HSE06@PBE run on SnGeBi₄Te₈ in Cm, #8, -1.5% uniaxial strain along [010] (remark: doubtful: the k-points may have missed a band edge, or a crossing of bands) finished: calculated smallest direct gap = 0.254 eV
DFT-LDA run on In₂ScN₃ in P3m1, #156 finished: calculated smallest direct gap = 0.682 eV
GGA-PBEsol run on Na₂BePbP₂ in P3m1, #156 finished: calculated smallest direct gap = 0.578 eV
DD-RSH-CAM run on BiSeCl (bismuth selenochloride) in P2₁/m, #11 finished: calculated smallest direct gap = 2.549 eV
revPBE0 run on C₄H₁₀N₂O₂ in Pnma, #62, -0.8% biaxial strain in the (100) plane finished: calculated smallest direct gap = 7.013 eV
DD-r²SCANH run on SnGeO₄ in I4₁/amd, #141 finished: calculated smallest direct gap = 4.005 eV
evGW0@r²SCAN run on GeSi₅ in C222, #21, +3% biaxial strain in the (001) plane finished: calculated smallest direct gap = 0.774 eV
HSE run on NaBeAs in P6₃/mmc, #194, -2% biaxial strain in the (10-10) plane finished: calculated smallest direct gap = 2.255 eV
r²SCAN+rVV10 run on BaZrN2 in P4/nmm, +3% uniaxial strain along [001] finished: calculated smallest direct gap = 1.498 eV [measured: unstrained BaZrN2 (P4/nmm): smallest direct gap = 1.99 eV (298 K, diffuse reflectance)]
PBEsol0 run on orthorhombic germanium monosulfide in Pnma, #62, +1.8% shear strain between [100] and [010] finished: calculated smallest direct gap = 2.397 eV [measured: unstrained GeS (Pnma): smallest direct gap = 1.6 eV (single crystal, room-temperature absorption)]
DSH run on Sr4SeTe3 in Cmmm finished: calculated smallest direct gap = 2.947 eV
r²SCAN+rVV10 run on GaB₂N₂Sb in Fmm2, #42, on the lattice of GaB2N2As finished: calculated smallest direct gap = 0.692 eV
B1WC run on C7H5P in Pc finished: calculated smallest direct gap = 4.315 eV
HSE06+D3 run on C₂HgN₂ in I-42d, #122, +4.5% shear strain between [110] and [001] finished: calculated smallest direct gap = 6.478 eV, hole mass (harmonic mean over directions) = 2.352 m_e, energy relative to the unstrained cell = 0.218 meV/atom, shear stress = 0.193 GPa
HSE run on Li₉NSe₃ in Pm-3m, #221 finished: calculated smallest direct gap = 3.217 eV, median energy of the optical transitions = 7.239 eV
HISS run on 15R-zinc sulphide finished: calculated smallest direct gap = 3.950 eV [measured: ZnS (zinc blende, F-43m): band gap = 3.7 eV]
r²SCAN+SOC run on InBr (indium(I) bromide) in Fm-3m, #225 finished: calculated smallest direct gap = 1.404 eV [measured: InBr (Cmcm): smallest direct gap = 2.33 eV (2 K, polarised reflection)]
HSE run on AgAlSe₂ (silver aluminium selenide) in P-4m2, #115, +3% biaxial strain in the (001) plane finished: calculated smallest direct gap = 1.656 eV, median energy of the optical transitions = 6.538 eV, energy relative to the unstrained cell = 8.993 meV/atom, mean in-plane stress, positive in tension = 1.884 GPa [measured: unstrained AgAlSe2 (I-42d): band gap = 2.55 eV]
HSE06+D3(BJ) run on Au₂GeSe₃ in Cmc2₁, #36 finished: calculated smallest direct gap = 1.887 eV
HSE06+D3 run on Hf2SnS2Se4 in P3m1, at 1 GPa finished: calculated smallest direct gap = 2.069 eV, hole mass (harmonic mean over directions) = 0.281 m_e
HSE06+D3 run on Zr₅SSe₉ in P3m1, #156, -3% biaxial strain in the (0001) plane, other dimensions held finished: calculated smallest direct gap = 1.538 eV, mean in-plane stress, positive in tension = -4.722 GPa
HSEsol run on wurtzite AlN in P63mc, +1.5% shear strain between [1-100] and [11-20] finished: calculated smallest direct gap = 5.574 eV, hole mass (harmonic mean over directions) = 0.669 m_e [measured: unstrained AlN (wurtzite, P63mc): band gap = 6.2 eV (300 K, direct)]
DFT-LDA run on ZnGa₂Se₄ (zinc gallium selenide) in Fd-3m, #227, -3% uniaxial strain along [110] finished: calculated smallest direct gap = 0.329 eV [measured: unstrained ZnGa2Se4 (defective stannite, I-42m): band gap = 2.32 eV (single crystal, 298 K, optical absorption)]
r²SCAN run on BaSrO₄ in C2/m, #12, at 16 GPa finished: calculated smallest direct gap = 2.981 eV